InSeF (space group C2/m) was studied in r²SCAN+rVV10 and r²SCAN, where its hole polaron mass equals 1.6 m_e.
Within HSE06+SOC, Ba4Si2Te5Se3 (space group P1) is found to have a undoped Seebeck coefficient (900 K) of -96 μV/K.
Gd(La) in Ba2LaTaO6 (space group C2/m) (Δμ at the growth limit of lowest defect ΔHf) was studied in r²SCAN with HSE06 band edges (remark: further charges may be stable), where its formation energy with Fermi level in mid gap equals 0.15 eV.
Within r²SCAN+SOC, CoPt2Cu (space group R-3m) is found to have an orbital moments (spins along c, Pt) of 0.028 μB, an orbital moments (spins along a, Co) of 0.045 μB, an orbital moments (spins along a, Pt) of 0.055 μB and an orbital moments (spins along a, Cu) of -0.007 μB.
Zr2CoIr (space group Amm2) was studied in r2SCAN, where its quadrupole coupling size (Ir) equals 469 MHz and its highest NQR line (Ir) equals 242 MHz.
Within r2SCAN, V3PtC (space group R-3m) is found to have a resistivity times mean free path along worst axis of 28.7 ×10⁻¹⁶ Ω m².
Ag2HgI4 (space group I-4) was studied in GW (G0W0 from r²SCAN), where its calculated band gap equals 2.76 eV. In the lab, Ag2HgI4 (I-4) shows a band gap of 2.45 eV (nanostructure, diffuse reflectance).
Within r²SCAN with HSE06 band edges, Co on Zn's site in LiNbO3-type ZnTiO3 (space group R3c) (in the growth that favours it most) (remark: further charges may be stable) is found to have a formation energy with Fermi level in mid gap of 0.05 eV.
ML HfSe2/W(111) was studied in r²SCAN+rVV10, where its change of vacuum level on adding the sheet equals 0.537 eV.
Rh2AuAl (space group P4/mmm) was studied in r2SCAN, where its field gradient Vzz (Au) equals 1.09 ×10²¹ V/m², its field gradient's asymmetry (Au) equals 0.00, its quadrupole coupling size (Au) equals 14.4 MHz and its highest NQR line (Au) equals 7.21 MHz.
Within r2SCAN, amorphous Cu50Zr29Au11Si10 (remark: a learned potential made the glass; the density missed its lab check) is found to have a Young's modulus of 91.804 GPa, a mean coordination by solid-angle shells of 11.823 and a mean bond length by solid-angle shells of 2.788 Å.
ZnMn3O10 (space group P1) was studied in r²SCAN+U+rVV10, where its electron mass (at 19° from [1−11]) equals 3.6 m_e, its electron mass (at 9° from [110]) equals 7.4 m_e and its electron mass (at 6° from [1−1−1]) equals 23 m_e.
Ti3Fe2Al3 (space group P-62m) was studied in r²SCAN+SOC, where its orbital moments (spins along c, Ti) equals -0.013 μB.
MgZr5Sn3 (space group P63/mcm) was studied in r2SCAN, where its universal anisotropy index equals 0.36.
Within r²SCAN+SOC, C8H7CuO2S (space group Pc) is found to have a undoped Seebeck coefficient with scattering by density of states (600 K) of 525 μV/K and a undoped Seebeck coefficient with scattering by density of states (900 K) of 558 μV/K.
Within r²SCAN+rVV10 with HSE06 band edges, BiClTe/WSi2N4 bilayer (remark: this method failed a lab check: barrier for holes) is found to have a hole barrier from the lower sheet into the upper of 0.155 eV.
Within r2SCAN, Ca4YO(BO3)3 (space group Cm) (at T = 300 K) is found to have a lattice thermal conductivity of 2.0 W/(m K), an isotopically pure lattice thermal conductivity of 2.0 W/(m K), a lattice thermal conductivity in 100 nm grains of 1.8 W/(m K), a lattice thermal diffusivity of 0.85 mm²/s and a heat capacity weighted anharmonic linewidth percent of frequency of 4.3. Experimentally, it has a thermal conductivity of 3.01 W/(m K) (single crystal, along Z, 293 K, along dielectric axis Z).
Within r²SCAN+rVV10, Gd3UO4Br4 (space group Amm2) is found to have a layer thickness between outermost nuclei of 5.63 Å.
Fe5Ir (space group P4/mmm) was studied in r2SCAN, where its field gradient Vzz (Ir) equals -0.68 ×10²¹ V/m², its field gradient's asymmetry (Ir) equals 0.00, its quadrupole coupling size (Ir) equals 13.4 MHz and its highest NQR line (Ir) equals 6.69 MHz.
Within r²SCAN with HSE06 band edges, Hf on Zr's site in orthorhombic-I ZrO2 (space group Pbca) (in the growth that favours it most) (remark: further charges may be stable) is found to have a formation energy with Fermi level at valence band top (charge 0) of 0.05 eV.
Ta6Mo5Pt (space group Immm) was studied in r2SCAN, where its field gradient Vzz (Pt) equals 4.97 ×10²¹ V/m² and its field gradient's asymmetry (Pt) equals 0.28.
P(Si) in Ca2GeSiN4 (space group I-4) was studied in r²SCAN with HSE06 band edges, where its transition level below conduction band (-2/-3) equals 0.23 eV.
Within r2SCAN, TaNiRuPt (space group Pmmm) is found to have a field gradient's asymmetry (Ta) of 0.43.
Cs2MnPu2Se6 (space group C2/m) was studied in r²SCAN+rVV10, where its other spins edge below the valence band top equals 0.79 eV and its other spins edge above the conduction band bottom equals 1.53 eV.